First-principles data

tetragonal Au4Ti [I4/m, no. 87], under biaxial strain of +2% in the (001) plane | PET-MAD-S 1.6 (machine-learned potential) | cell volume per atom 17.2 Å³ per atom
rhombohedral ordered Sn0.5Ge0.5Se [R-3m, no. 166] | DFT-r2SCAN | cell volume per atom 24.6 Å³ per atom
orthorhombic Au4Cu3Pt [Pmmm, no. 47] | HISS | cell volume per atom 15.2 Å³ per atom
RuW3Ni2Cu2Al8 [Fmmm] | r2SCAN+rVV10 | cell volume per atom 13.5 Å³ per atom
tetragonal AlCo2V [P4/mmm, no. 123] | MACE-MPA-0 (machine-learned potential) | cell volume per atom 11.9 Å³ per atom
KLuTe2 [R-3m] | CAM-B3LYP | cell volume per atom 34.9 Å³ per atom
tetragonal NRu2 [I4_1/amd, no. 141] | r2SCAN+rVV10 | cell volume per atom 11.2 Å³ per atom
tetragonal CrGa2MgRh4 [P4/mmm, no. 123] | SevenNet-l3i5 (machine-learned potential) | cell volume per atom 14.1 Å³ per atom
hexagonal BCo [P6_3/mmc, no. 194] | DFT-r2SCAN | cell volume per atom 8.0 Å³ per atom; vs experiment: BCo (Pnma): volume = 7.86 Å³/atom (diffraction)
Cr2B [Fddd], +2.4% biaxial strain in the (001) plane | DFT-r2SCAN | cell volume per atom 9.6 Å³ per atom; vs experiment: unstrained Cr2B (I4/mcm): volume = 9.67 Å³/atom (diffraction)
CdHg4Se3STe [C2221] | PET-MAD-S 1.6 (machine-learned potential) | cell volume per atom 29.9 Å³ per atom
CoGe2 [Cmce], +2% uniaxial strain along [100] | DFT-r2SCAN | cell volume per atom 14.2 Å³ per atom
orthorhombic CaGaGeLa [Amm2, no. 38] | DFT-PBEsol | cell volume per atom 25.6 Å³ per atom
Zr4NbC5 [I4/m] | DFT-r2SCAN | cell volume per atom 12.7 Å³ per atom
trigonal Hf2NbS10Zr2 [P3m1, no. 156], under an applied pressure of 0.5 GPa | rev-vdW-DF2 | cell volume per atom 21.3 Å³ per atom
tetragonal AsBa2Cu2F2Sb [P4mm, no. 99], under biaxial strain of -1.2% in the (001) plane | DFT-PBEsol | cell volume per atom 21.0 Å³ per atom
orthorhombic ordered CaMgSi0.5Ge0.5 [Pmc2_1, no. 26] | DFT-HSE06 | cell volume per atom 23.1 Å³ per atom
tetragonal FeHf2In [P4/mmm, no. 123] | PET-OMat-S (machine-learned potential) | cell volume per atom 18.9 Å³ per atom
UIr2Ge2 [I4/mmm], +3% biaxial strain in the (001) plane | DFT-HSE06 (remark: not the ground state) | cell volume per atom 18.3 Å³ per atom
InNZr2 MAX phase, uniaxial [0001] strain of -0.5% | DFT-PBEsol | cell volume per atom 17.0 Å³ per atom
monoclinic Al2Cl2SSe [Pm, no. 6], uniaxial [010] strain of -1.2% | r2SCAN+D3(BJ) | cell volume per atom 24.2 Å³ per atom
La4Al3In [C2/m] | DFT-HSE06 | cell volume per atom 27.5 Å³ per atom
tetragonal CN3VZr3 [P4/mmm, no. 123] | DFT-r2SCAN (remark: not the ground state) | cell volume per atom 11.7 Å³ per atom
Sc4In3Te [Cmmm] | DFT-r2SCAN | cell volume per atom 25.3 Å³ per atom
tetragonal Co2NiTi [P4/mmm, no. 123], under an applied pressure of 5 GPa | EAM (force field) | cell volume per atom 12.1 Å³ per atom
orthorhombic InNiPdSiSr [Pma2, no. 28] | DFT-PBEsol | cell volume per atom 19.0 Å³ per atom
3R-Se2Ta, under an applied pressure of 4 GPa | HSE06+D3(BJ) | cell volume per atom 19.3 Å³ per atom; vs experiment: Se2Ta (P63/mmc) at ambient pressure: volume = 21.67 Å³/atom (diffraction)
Na2La2SbCl5 [I4/mmm] | PBEsol+D3(BJ) | cell volume per atom 31.6 Å³ per atom
rhombohedral Br6Na2Pd [R-3, no. 148] | PET-OMat-S+D3(BJ) (machine-learned potential) | cell volume per atom 26.7 Å³ per atom
orthorhombic MnPd11 [Immm, no. 71], under biaxial strain of -1.6% in the (001) plane | DFT-PBEsol (remark: not the ground state) | cell volume per atom 14.3 Å³ per atom
InSbSe4 [P2/m] | rVV10 | cell volume per atom 26.1 Å³ per atom
tetragonal Ba2GeO6Ta [P4/mmm, no. 123] | MACE-MPA-0 (machine-learned potential) | cell volume per atom 14.4 Å³ per atom